DFT results

Zr4CrC2N3 in #139
functional: GGA-PBEsol
E_f: -1.26 eV per atom

GeSi2P4 in P21/m, -2.4% biaxial strain in the (100) plane
functional: PET-OMat-S (machine-learned potential)
volume: 22.0 Å3/atom

L12 ScIn3, -3.6% uniaxial deformation along [111], cell otherwise fixed
functional: GGA-PBEsol
remark: without LO-TO splitting
top zone-centre optical mode: 216 1/cm

VMoN2 in #123, at a pressure of 6 GPa
functional: GGA-PBEsol
volume: 9.1 Å3/atom

TiW in #65, (001) in-plane biaxial strain of -2%
functional: revPBE
lowest zone-center optical phonon frequency (negative if imaginary): 151.6 1/cm

Ti8C5 in #166, (0001) in-plane biaxial strain of +1%
functional: GFN1-xTB (tight binding)
volume: 12.0 Å3/atom

tetragonal perovskite monostrontium ruthenate in #140, (001) in-plane biaxial strain of -2.4%
functional: GGA-PBE
density of electronic states g(E) within roughly 0.2 eV on either side of the Fermi level: 0.461 states/eV per atom
spin polarisation of the electronic states near the Fermi level: -24.08 %
largest atomic spin magnetic moment: 1.289 μB
E_strain: 13.27 meV per atom
average in-plane stress (tensile positive): -7.135 GPa
experiment: unstrained SrRuO3 (Pnma): ordered moment = 1.4 μB (for Ru, neutron powder diffraction)

Li2TaNbO6 in R3, +2% biaxial strain in the (0001) plane, other dimensions held
functional: GLLB-SC
remark: doubtful: differences from other cells or methods may come from unequal k-meshes, smearings or other settings
electron effective mass m*: 1.55 m_0